Calculated properties

Compound	Space group	Case	Method	Remark	Result	measured
trigonal Hf4Al2CN	#164	-	PW91	doubtful: it includes the strain energy of another functional's geometry	formation energy per atom -0.93 eV per atom	-
monoclinic ZnTiWO6	#8	-	LDA	-	min. O–1NN distance 1.749 Å; distance from oxygen to the furthest atom in its first coordination sphere 2.147 Å	-
orthorhombic Hf2MoN3	#71	-	GGA-PBEsol	-	DOS within ~0.2 eV of EF 0.370 states/eV per atom	-
rock-salt KF	-	+0.5% uniaxial strain along [111]	LDA	-	E_strain -0.096 meV per atom; axial stress under uniaxial loading (tensile positive) 0.183 GPa	-
tetragonal CSi3	#115	+2.25% shear strain between [100] and [001]	r²SCAN	-	DOS(EF) 0.073 states/eV per atom	-
monoclinic CoAgAlAs	#6	-0.75% biaxial strain in the (001) plane	PET-OMat-S (machine-learned potential)	-	mean atomic volume 15.6 Å³ per atom	-
orthorhombic FeNiB2	#26	+2.25% shear strain between [001] and [010]	GGA-PBEsol	-	E_strain 1.895 meV per atom; τ_shear 3.518 GPa	-
orthorhombic Zr2NbN3	#65	-	GGA-PBEsol	doubtful: it includes the strain energy of another functional's geometry	configurational energy (I4/mmm ordering taken as zero) 5.107 meV per atom	-
InAlBN3	P3m1	on the lattice of GaAlBN3	r²SCAN	-	average nearest-neighbour interatomic distance 1.688 Å; mean distance d_avg of the 4 nearest atoms from the In site 2.002 Å	-
hexagonal NbC	#194	on the lattice of NbN	TPSS	-	computed bandgap 0.00 eV	unstrained NbC (phase not stated): band gap = 0 eV (a metal, no gap)
monoclinic NiFe	#8	-2% biaxial strain in the (001) plane	PET-OMat-S (machine-learned potential)	-	mean atomic volume 11.0 Å³ per atom	unstrained NiFe (P4/mmm): volume = 11.49 Å³/atom (diffraction)
hexagonal ErGa2	#191	-0.5% biaxial strain in the (10-10) plane	SCAN	-	DOS within ~0.2 eV of EF 0.767 states/eV per atom; average vF 3.653 10⁵ m/s; DOS spin polarization near EF -54.93 %; maximum local spin moment 2.989 Bohr magnetons	-
orthorhombic LaFe2NiIn6	#59	-	GGA-PBE	-	mean atomic volume 21.0 Å³ per atom	-
monoclinic ordered Ge0.5Sn2.5N4	#6	-	GGA-PBE	-	GH 34.19 GPa; E_VRH 90.21 GPa; VRH Poisson's ratio 0.319; estimated Vickers hardness (empirical correlation) 5.162 GPa; polycrystalline longitudinal sound velocity 4.759 km/s; polycrystalline transverse sound velocity 2.452 km/s	-
hexagonal Cr3ZnInO8	#186	-	r²SCAN	-	computed k-mesh bandgap (can be wider than the actual bandgap, values under 0.1 eV given as 0) 0.00 eV	-
rhombohedral TaZrC2	#166	-	GGA-PBEsol	-	DOS within ~0.2 eV of EF 0.257 states/eV per atom	-
rhombohedral Ba2BiTaO6	-	-	GGA-PBEsol	-	conduction-band effective mass 0.48 mₑ	-
rhombohedral Co3NiSi8	#166	-	GGA-PBE	-	formation energy per atom -0.43 eV per atom	-
trigonal Pb3S2Se	#164	-	GGA-PBE	-	lowest zone-center optical phonon frequency (negative if imaginary) 33.90 cm⁻¹	-
ReSeS	-	2D form, on the lattice of TaSeS	GGA-PBEsol	-	DOS within ~0.2 eV of EF 0.698 states/eV per atom	-
trigonal MgZn5Se3Te3	#156	+3.38% shear strain between [11-20] and [0001]	LAK	doubtful: the differences between the cells may be largely numerical noise or rounding	conduction-band effective mass 0.19 mₑ	-
tetragonal Re6SiGeC2	#123	-	MS2	-	DOS within ~0.2 eV of EF 0.966 states/eV per atom	-
orthorhombic In3PNSb	#44	-	MACE-MPA-0 (machine-learned potential)	-	lowest zone-center optical phonon frequency (negative if imaginary) 39.27 cm⁻¹	-
orthorhombic TiVO4	#31	-	LDA	-	maximum local spin moment 0.884 Bohr magnetons	-
orthorhombic InGaPSb	#25	-1% biaxial strain in the (001) plane	GGA-PBEsol	without LO-TO splitting	highest-frequency Γ mode without LO–TO splitting 305 cm⁻¹	-
trigonal Ga6Al2TeSe7	#156	-0.5% biaxial strain in the (10-10) plane	PBE+D3(BJ)	-	computed bandgap 0.45 eV	-
tetragonal Au2Cu2InSn	#107	-	PET-OMAD-S (machine-learned potential)	-	mean atomic volume 17.5 Å³ per atom	-
MgAg2	Cmcm	-	GGA-PBEsol	-	mean atomic volume 17.2 Å³ per atom	-
fcc Cu	-	-	GGA-PBE	-	DOS within ~0.2 eV of EF 0.300 states/eV per atom; average vF 10.87 10⁵ m/s	-
tetragonal GeS2	I-42d	-	GW (G0W0@PBE)	-	computed bandgap 3.73 eV	GeS2 (phase not stated): band gap = 3.4 eV
cubic YO	#216	-	GGA-PBE	-	mean atomic volume 18.5 Å³ per atom	-
diamond cubic Si	-	-	GW (G0W0@PBE)	-	computed Eg (direct) 3.186 eV	smallest direct gap = 3.3 eV (approximate direct optical transition threshold)